Compound  Symmetry  System  Method  Result  lab value
Mn<sub>6</sub>Ru<sub>2</sub>Cu  I4/mmm  transition: Néel  PBE linear response  linear-response Curie–Weiss temperature Θ<sub>CW</sub> -1846 K; magnon bandwidth from linear-response theory 220 meV; magnon velocity v<sub>m</sub> calculated by the linear-response method 60.3 km/s  -
defect chalcopyrite cadmium indium telluride  I-4  compare: elements  PBEsol  E<sub>g</sub> (PBEsol) 0.80 eV  band gap 1.15 eV (293 K, indirect, unpolarized, optical absorption)
OsOCl<sub>2</sub>  Immm  -  r2SCAN+rVV10  mass density 6.32 g/cm³; signed distance to the hull of all other phases (positive above) -57 meV/atom; atomization energy per atom 4.40 eV atom⁻¹  -
Si<sub>2</sub>BON<sub>3</sub>  R32  -  diffusion Monte Carlo on cohesion (with LDA's fixed nodes, against r2SCAN)  cohesive energy correction ΔE<sub>coh</sub> from diffusion quantum Monte Carlo 0.06 eV atom⁻¹  -
NaV<sub>2</sub>F<sub>6</sub>  P4/nbm  -  r2SCAN+U  signed distance to the hull of all other phases (positive above) 25 meV/atom  -
Ca<sub>4</sub>Rh<sub>7</sub>As<sub>6</sub>  Im-3m  -  PBE  mass density 7.46 g/cm³; signed distance to the hull of all other phases (positive above) -61 meV/atom; atomization energy per atom 4.68 eV atom⁻¹; DOS at the Fermi level 0.39 per eV per atom  -
CuZnTaSe<sub>4</sub>  I222  -  vdW-DF-cx  volume per atom 25 Å3/atom  -
BaCS<sub>3</sub>  Pnma  -  PBE  volume per atom 26 Å3/atom  -
zabuyelite (Li2CO3)  C2/c  -  PBE  formation enthalpy -1.9 eV atom⁻¹  formation enthalpy -1215.9 kJ/mol (298 K)
ScCu5  F-43m  -  r2SCAN  formation enthalpy -0.2 eV atom⁻¹  -
Ca<sub>2</sub>SeI<sub>2</sub>  P-3m1  -  HSE06  theoretical E<sub>gap</sub> 3.7 eV  -
Ba<sub>3</sub>Ti<sub>3</sub>O<sub>6</sub>(BO<sub>3</sub>)<sub>2</sub>  P31m  -  r2SCAN  volume per atom 13 Å3/atom  Ba3Ti3O6(BO3)2 (P-62m): volume 13.03 Å³/atom (diffraction)
Cs<sub>2</sub>NiCoO<sub>4</sub>  C2  -  r2SCAN+U  highest magnetic moment on any atom 2.95 μ_B; magnetisation μ<sub>0M</sub> 0.24 T; E(lowest non-FM order) − E(FM) -161 meV per magnetic atom  -
La<sub>2</sub>AgRuO<sub>6</sub>  P2<sub>1</sub>/c  -  r2SCAN  highest magnetic moment on any atom 1.54 μ_B; magnetisation μ<sub>0M</sub> 0.00 T; E(lowest non-FM order) − E(FM) -7 meV per magnetic atom  -
Fr<sub>3</sub>AuPb<sub>4</sub>  P-4m2  -  r2SCAN+rVV10  theoretical direct band gap 0.54 eV  -
NbNiIr  Pmmn  -  r2SCAN  formation enthalpy -0.3 eV atom⁻¹  -
Cu<sub>2</sub>SiSe<sub>3</sub>  Imm2  -  r2SCAN  total magnetic moment per atom 0.0 Bohr magnetons per atom  -
stannite-type copper cadmium tin selenide  -  -  r2SCAN  formation enthalpy -0.5 eV atom⁻¹  -
Heusler ScCu<sub>2</sub>Ga  Fm-3m  -  PBE  formation enthalpy -0.4 eV atom⁻¹  -
Ce2Co3Si  P63/mmc  -  PBE  total magnetic moment per atom 0.0 Bohr magnetons per atom  -
HfCoAs  Pnma  -  r2SCAN  mass density 11.81 g/cm³; signed distance to the hull of all other phases (positive above) -4 meV/atom; atomization energy per atom 5.42 eV atom⁻¹; DOS at the Fermi level 0.10 per eV per atom  -
Zr<sub>3</sub>Pt<sub>3</sub>As<sub>4</sub>  I-43d  -  r2SCAN+rVV10  formation enthalpy -1.0 eV atom⁻¹  -
NaSr<sub>2</sub>Cd<sub>2</sub>Bi<sub>4</sub>  C2/m  -  LDA  volume per atom 29 Å3/atom  -
SrIr2  P63/mmc  -  r2SCAN  formation enthalpy -0.3 eV atom⁻¹  -